DFT-r2SCAN run on NaLiMg2F6 (space group Amm2) finished: volume = 10 Å^3/atom
EAM (force field) run on MoW (space group Cmmm, orthorhombic), -1.6% uniaxial strain along [001] finished: volume = 16 Å^3/atom
DFT-PBEsol run on ZrSe₂ (zirconium diselenide) (space group P4₂/nmc, tetragonal) finished: volume = 23 Å^3/atom
DFT-r2SCAN run on TiSiO₄ (titanium orthosilicate) (space group P321, trigonal) finished: volume = 18 Å^3/atom
DFT-PBEsol run on COSn₂ (space group R3̄m, rhombohedral) finished: volume = 14 Å^3/atom
vdW-DF run on tetragonal perovskite lead titanate finished: volume = 15 Å^3/atom; vs experimental value: volume = 12.66 Å³/atom (90 K, diffraction)
PET-OMat-S+D3(BJ) (machine-learned potential) run on chalcopyrite copper aluminum disulfide finished: volume = 18 Å^3/atom; vs experimental value: volume = 18.57 Å³/atom (diffraction)
DFT-PBEsol run on In3AlSb4 (space group R3m) finished: volume = 33 Å^3/atom
PET-OMat-S (machine-learned potential) run on Cr₂MoN₂Nb (space group P4mm, tetragonal) finished: volume = 11 Å^3/atom
optB88-vdW run on 2H-WSe2 (space group P63/mmc), -2% biaxial strain in the (0001) plane finished: volume = 21 Å^3/atom; vs experimental value: unstrained WSe2 (P63/mmc): volume = 20.15 Å³/atom (diffraction)
DFT-PBEsol run on GeSiTiZr (space group Pmmm, orthorhombic) finished: volume = 16 Å^3/atom
rSCAN run on β-brass (CuZn) (space group Pm3̄m, cubic) finished: volume = 12 Å^3/atom; vs experimental value: volume = 12.77 Å³/atom (diffraction)
rev-vdW-DF2 run on MgSSnTe (space group R3m, rhombohedral), -1% biaxial strain in the (0001) plane finished: volume = 25 Å^3/atom
PBE+D3(BJ) run on Nb2S3Se (space group P3m1) finished: volume = 19 Å^3/atom
PET-OMAD-S (machine-learned potential) run on CGe₂PbSi₂ (space group Cm, monoclinic) finished: volume = 19 Å^3/atom
DFT-r2SCAN run on CuGaS₂ (copper gallium sulfide) (space group R3̄m, rhombohedral), -3% biaxial strain in the (0001) plane finished: volume = 15 Å^3/atom; vs experimental value: unstrained CuGaS2 (I-42d): volume = 18.75 Å³/atom (diffraction)
MACE-MPA-0 (machine-learned potential) run on B₂MgO₆Zr (space group R3̄, rhombohedral) finished: volume = 10 Å^3/atom
PET-MAD-S 1.6+D3(BJ) (machine-learned potential) run on Cl₄MgZn (space group P4̄m2, tetragonal), -2% uniaxial strain along [110] finished: volume = 25 Å^3/atom
PET-OMat-S (machine-learned potential) run on orthorhombic perovskite scandium aluminate, -0.75% biaxial strain in the (010) plane finished: volume = 9 Å^3/atom; vs experimental value: unstrained ScAlO3 (Pnma): volume = 9.30 Å³/atom (diffraction)
rev-vdW-DF2 run on HSi (space group P3̄m1, trigonal), -2% biaxial strain in the (0001) plane finished: volume = 16 Å^3/atom; vs experimental value: unstrained HSi (P-3m1): volume = 17.15 Å³/atom (diffraction)
DFT-PBEsol run on FeSb (iron monoantimonide) (space group P6₃/mmc, hexagonal), spins alternating (10-10) planes finished: volume = 17 Å^3/atom
DFT-PBEsol run on TaNb3N4 (space group C2/m) finished: volume = 11 Å^3/atom
PBE+U run on F₇MnNaZn₂ (space group Imma, orthorhombic) finished: volume = 13 Å^3/atom
DFT-PBE run on NbO₈TaY₂ (space group C222, orthorhombic) finished: volume = 15 Å^3/atom
DFT-PBE run on MoNbN2 (space group P-6m2), -0.8% uniaxial strain along [0001] finished: volume = 10 Å^3/atom
DFT-r2SCAN run on wurtzite GaSb (space group P63mc) finished: volume = 29 Å^3/atom
DFT-PBE run on CsPbIBr2 (space group P4/mmm) finished: volume = 46 Å^3/atom
PET-MAD-S 1.6 (machine-learned potential) run on ZnTe (zinc telluride) (space group P6₃/mmc, hexagonal) finished: volume = 24 Å^3/atom; vs experimental value: ZnTe (F-43m): volume = 28.22 Å³/atom (diffraction)
PET-OMat-S (machine-learned potential) run on TiSi (titanium monosilicide) (space group Cmmm, orthorhombic), at 5 GPa finished: volume = 14 Å^3/atom
DFT (LDA) run on MoSi₆W₂ (space group I4/mmm, tetragonal) finished: volume = 13 Å^3/atom
GFN1-xTB (tight binding) run on Ge (germanium) finished: volume = 24 Å^3/atom; vs experimental value: volume = 22.64 Å³/atom (298 K, diffraction)
PET-OMAD-S (machine-learned potential) run on S₅Se₃Sn₄ (space group Cm, monoclinic), -3% biaxial strain in the (100) plane finished: volume = 23 Å^3/atom